First-principles data

When ordered Cs0.5Rb0.5Na0.25Li0.75S (Fmm2) is calculated with MVS (remark: doubtful), the mean electron mass is 0.82 m_e.

We ran hybrid DFT (HSE06) on CsCl3 (cesium chloride) (R-3m) (at the lattice parameters of CsBr3) and found that its calculated band gap is 4.02 eV.

When ordered MoS0.5SeTe0.5 (R3m) is calculated with rVV10, the bulk modulus is 50 GPa.

We ran DFT-PBEsol on ordered AgAl0.5In0.5Se0.5S1.5 (P1) (remark: doubtful) and found that its static permittivity is 10.2.

We ran DFT-PBEsol on Mg2Hg4TeSSe4 (C2/m) and found that its volume is 22.6 Å³/atom.

We ran hybrid DFT (HSE06) on CsNaTe (cesium sodium telluride) (P4/nmm) and found that its calculated band gap is 2.81 eV.

When Cd6S3SeTe2 (P3m1) is calculated with r2SCAN+rVV10, the energy of formation is -0.67 eV/atom.

When ε-Fe3N is calculated with DFT (r2SCAN) (remark: doubtful), the volume is 10.2 Å³/atom. When Fe3N (P6322) is measured, the volume is 10.58 Å³/atom (diffraction).

When ScLiO2 (scandium lithium oxide) (P63/mmc) is calculated with DFT-PBEsol, the calculated smallest direct gap is 3.743 eV.

When ZrNb2W (P4/mmm) is calculated with vdW-DF-cx, the density of states within about 0.2 eV of the Fermi level is 1.307 states/eV per atom and the mean Fermi velocity is 4.207 10⁵ m/s.

We ran optB88-vdW on the Pt-Cu compound PtCu2 (C2/m) and found that its density of states within about 0.2 eV of the Fermi level is 0.452 states/eV per atom.

When Hf2Ti2N3 (hafnium titanium nitride) (Imm2) is calculated with DFT (r2SCAN), the density is 9.695 g/cm³, the mean distance to the nearest neighbour is 2.124 Å, the lattice constant a is 4.281 Å, the lattice constant b is 4.473 Å, the lattice constant c is 8.850 Å and the mean distance from the Ti site to its first shell of neighbours is 2.167 Å.

We ran vdW-DF-cx on the Zn-Al-Ga compound Zn9Al2Ga (P-1) (remark: doubtful: it relaxed to a cell whose proportions differ from the given one's by over 8%) and found that its volume is 14.7 Å³/atom.

We ran SevenNet-l3i5 (machine-learned potential) on Mg2TiO4 (Imma) and found that its lowest optical phonon at the zone centre (negative if imaginary) is 153.5 cm⁻¹.

We ran DFT (r2SCAN) on KNbSe2 (P63/mmc) and found that its volume is 22.9 Å³/atom. In the lab, it shows a volume of 22.34 Å³/atom (diffraction).

We ran SevenNet-l3i5 (machine-learned potential) on Sr2NaO2Br (R-3m) and found that its volume is 24.4 Å³/atom.

When V10NiPt (P-1) is calculated with DFT (r2SCAN), the density of states within about 0.4 eV of the Fermi level is 0.930 states/eV per atom and the highest zone-centre vibration of the computed cell is 337.8 cm⁻¹.

When LiThNTe (R-3m) is calculated with optB88-vdW, the mean electron mass is 0.47 m_e.

When LaPdIrGe2 (lanthanum palladium iridium germanide) (I-4m2) (at the lattice parameters of LaCoIrGe2) is calculated with DFT-PBEsol, the resistivity times mean free path, ρλ (along c) is 14.03 10⁻¹⁶ Ω m².

When Sr2CaS3 (strontium calcium sulfide) (P-3m1) is calculated with SOGGA, the volume is 25.0 Å³/atom.

When YNbN2 (yttrium niobium nitride) (R-3m) is calculated with BLYP, the volume is 12.8 Å³/atom.

We ran PBEsol+DMFT on Ba2CuO3 (barium copper oxide) (Immm) (uniaxial [001] strain of -1%) and found that its largest lasting moment of a d shell in the paramagnet is 0.052 μB, its largest instantaneous moment of a d shell is 0.689 μB and its mass enhancement of the quasiparticles is 1.194.

We ran DFT-PBEsol on Ca2Pt3Zn (R-3m) and found that its lowest optical phonon at the zone centre (negative if imaginary) is 68.94 cm⁻¹, its resistivity from phonons at 300 K (in the basal plane) is 18.28 μΩ cm, its resistivity from phonons at 300 K (along c) is 9.202 μΩ cm, its electron-phonon coupling constant λ is 0.177 and its electrons' mean free path at 300 K is 15.19 nm.

We ran rVV10 on NS2O (P-1) (remark: without LO-TO splitting) and found that its top optical phonon is 1103 cm-1.